Simulation summary

When HfSi3C2Ge2 (P3m1, No. 156) is calculated with LDA, the density of states N(E) averaged over approximately E_F ± 0.2 eV is 0.298 states/eV per atom.

When Nb2O5 (diniobium pentoxide) (Pmmn, No. 59) is calculated with HSEsol, the theoretical direct gap E_g,dir is 4.461 eV. Experimentally, Nb2O5 (orthorhombic, Pbam) has a band gap of 3.5 eV.

We ran LDA on Sr2CrTiO6 (Fm-3m) and found that its density of states N(E) averaged over approximately E_F ± 0.2 eV is 0.352 states/eV per atom, its degree of spin polarisation around E_F is 99.70 % and its highest spin magnetic moment among all atomic sites is 1.764 μ_B.

When Ge2SbScTe5 (P3m1) (on the lattice of Ge2SbGaTe5) is calculated with rev-vdW-DF2, the ⟨d_NN⟩ is 2.915 Å and the average distance from the Sc site to its 6 nearest neighbors is 2.934 Å.

We ran PBEsol on TaC (tantalum(IV) carbide) (R3m, No. 160) and found that its mean atomic volume is 14 A^3/atom. Measurements on TaC (Fm-3m) find a volume of 11.04 Å³/atom (diffraction).

When Mg3ZnSSe3 (R3m) is calculated with PET-OMat-S (machine-learned potential), the C44 is 16.74 GPa, the Hill-averaged Poisson ratio is 0.331, the aggregate compressional wave velocity V_P is 4.708 km/s, the transverse sound velocity v_t of the polycrystalline aggregate is 2.367 km/s and the θ_D from elastic constants is 269.8 K.

We ran rev-vdW-DF2 on TiMoS4 (P-6m2, No. 187) (-1% axial strain in the [1-100] direction) and found that its strain averaged over the two transverse directions is 0.216 %.

We ran PBE on Zn2Hg2S3Se (Pmm2, No. 25) (-0.8% axial strain in the [100] direction) and found that its mean atomic volume is 24 A^3/atom.